Simulation summary

[BLYP] BiKO2 [R-3m], at 5 GPa: volume = 17 Å³ per atom [experimental value: BiKO2 (C2/c) at ambient pressure: volume = 18.92 Å³/atom (diffraction)]
[GGA-PBE] HfCaO2F2 [R3m], -1.6% uniaxial strain along [11-20]: volume = 12 Å³ per atom
[PET-OMAD-S (machine-learned potential)] TaHfC2 [R-3m]: volume = 12 Å³ per atom
[PET-OMat-S (machine-learned potential)] NaH [Fm-3m], +1.2% uniaxial strain along [001]: volume = 14 Å³ per atom [experimental value: unstrained NaH (Fm-3m): volume = 14.53 Å³/atom (diffraction)]